First-principles data

Crystal	Space group	System	Method	Remark	Result	lab value
Al$_{3}$As$_{2}$Sb	P3m1, trigonal	neutral antisite arsenic on the antimony sublattice (AsSb), supercell size: 54 atoms	r2SCAN meta-GGA	-	computed maximum gap around the Fermi energy 1.181 eV; computed energy gap between occupied and unoccupied states 1.181 eV	-
wurtzite SiGe	P63mc	neutral Si interstitial, 48-atom cell	DFT (PBEsol)	-	computed maximum gap around the Fermi energy 0.241 eV; computed energy gap between occupied and unoccupied states 0.000 eV	Si0.5Ge0.5 (alloy, amorphous): optical gap = 1.43 eV (film, hydrogenated a-Si,Ge:H, about 50 at.% Ge, magnetron sputtered, Tauc plot)
CdZnS$_{2}$	P3m1, trigonal	sulfur-site nitrogen (NS) (next to 3 Cd and 1 Zn), with 25% nitrogen	r2SCAN meta-GGA	doubtful: the moment doesn't fit the electron count, so bands are partly filled on this k-mesh	computed maximum gap around the Fermi energy 0.438 eV; computed energy gap between occupied and unoccupied states 0.000 eV	-
Te$_{6}$O$_{11}$Br$_{2}$	Cmcm, orthorhombic	-	r2SCAN+D3(BJ)	-	computed maximum gap around the Fermi energy 3.082 eV; computed energy gap between occupied and unoccupied states 3.082 eV	-
ScGa$_{2}$AlO$_{6}$	R3, rhombohedral	neutral vacancy on the aluminum sublattice (VAl), supercell size: 40 atoms	B3LYP	-	computed maximum gap around the Fermi energy 3.950 eV; computed energy gap between occupied and unoccupied states 1.753 eV; total spin magnetic moment of the cell 3 μ_B; max. atomic spin moment m$_{s}$ 0.493 μ_B	-
scandium oxysulphide	P6$_{3}$/mmc, hexagonal	neutral vacancy on the oxygen sublattice (VO), supercell size: 30 atoms	r2SCAN meta-GGA	-	computed maximum gap around the Fermi energy 1.587 eV; computed energy gap between occupied and unoccupied states 0.815 eV	-
CdZn4Te5	Cm	-	HSE06@PBE	-	computed maximum gap around the Fermi energy 1.790 eV; computed energy gap between occupied and unoccupied states 1.790 eV	-
Al$_{2}$B$_{3}$N$_{4}$P	Imm2, orthorhombic	-	DFT (PBEsol)	-	computed maximum gap around the Fermi energy 0.641 eV; computed energy gap between occupied and unoccupied states 0.641 eV	-
Ge$_{5}$Si$_{9}$	C2, monoclinic	-	WC	-	computed maximum gap around the Fermi energy 0.534 eV; computed energy gap between occupied and unoccupied states 0.534 eV	-
ZnMgSeTe	P3m1, trigonal	neutral tellurium self-interstitial (Te$_{i}$), supercell size: 36 atoms	PBE+D3	-	computed maximum gap around the Fermi energy 0.652 eV; computed energy gap between occupied and unoccupied states 0.652 eV	-
CsSb$_{2}$S$_{4}$	P$\bar{1}$, triclinic	-	r2SCAN meta-GGA	-	computed maximum gap around the Fermi energy 1.671 eV; computed energy gap between occupied and unoccupied states 1.671 eV	optical gap = 2.05 eV (at an unstated temperature)
GeSi$_{5}$N$_{8}$	I$\bar{4}$, tetragonal	-	DFT-LDA	-	computed maximum gap around the Fermi energy 3.434 eV; computed energy gap between occupied and unoccupied states 3.434 eV	-
InAlO3	R32	N substituting for O (4-fold site), 4.17% N	HSE06@PBE	doubtful	computed maximum gap around the Fermi energy 2.089 eV	-
SiGeC$_{2}$	P$\bar{4}$m2, tetragonal	-	HSE06 hybrid DFT	-	computed maximum gap around the Fermi energy 2.288 eV; computed energy gap between occupied and unoccupied states 2.288 eV	-
TaNbO5	P2/m	N substituting for O (site 6 of 6), 10% N	HSE06 hybrid DFT	doubtful: the moment doesn't fit the electron count, so bands are partly filled on this k-mesh	computed maximum gap around the Fermi energy 0.731 eV; computed energy gap between occupied and unoccupied states 0.000 eV; total spin magnetic moment of the cell 0.500 μ_B; max. atomic spin moment m$_{s}$ 0.305 μ_B	-
Bi$_{4}$Sb$_{2}$Te$_{9}$	-	neutral antisite bismuth on the antimony sublattice (BiSb) in a sheet, supercell size: 30 atoms	HSE06 hybrid DFT	-	computed maximum gap around the Fermi energy 1.265 eV; computed energy gap between occupied and unoccupied states 1.265 eV	-